Computed values

Q: What does GGA-PBEsol give for the (112̄0) face of AlBN₂ (P3m1) (7.1 Å film)?
A: The CBM depth below vacuum is 2.5 eV.

As measured, MoTe2 (P63/mmc) has an electron affinity of 4.14 eV (film, 5.6 nm, UPS valence edge combined with the Tauc gap).
Q: What does GGA-PBE give for a 2D form of 2H-MoTe₂ (3 layers)?
A: The CBM depth below vacuum is 3.9 eV.

Task: estimate the RPBE result for a 2D form of BiSb₃Te₆.
Answer: CBM depth below vacuum 4.0 eV

Task: estimate the r²SCAN result for the (111) face of Cs₂GeCl₆ (Fm3̄m) (17.7 Å film).
Answer: CBM depth below vacuum 4.2 eV

Q: What does GGA-PBEsol give for V_S⁰ (site 2 of 4) in a sheet of Mo₃S₄Se₂ (27-atom cell)?
A: The CBM depth below vacuum is 4.6 eV.

Task: estimate the GGA-PBE result for the (101̄0) face of Zn₃SnMg₂S₃Se₃ (P31m) (18.1 Å film).
Answer: CBM depth below vacuum 3.5 eV

Q: What does RPBE give for a 2D form of BN?
A: The CBM depth below vacuum is 1.2 eV.

Task: estimate the GGA-PBEsol result for a 2D form of SnZrBa₂P₂Cl₂ (remark: doubtful).
Answer: CBM depth below vacuum 3.2 eV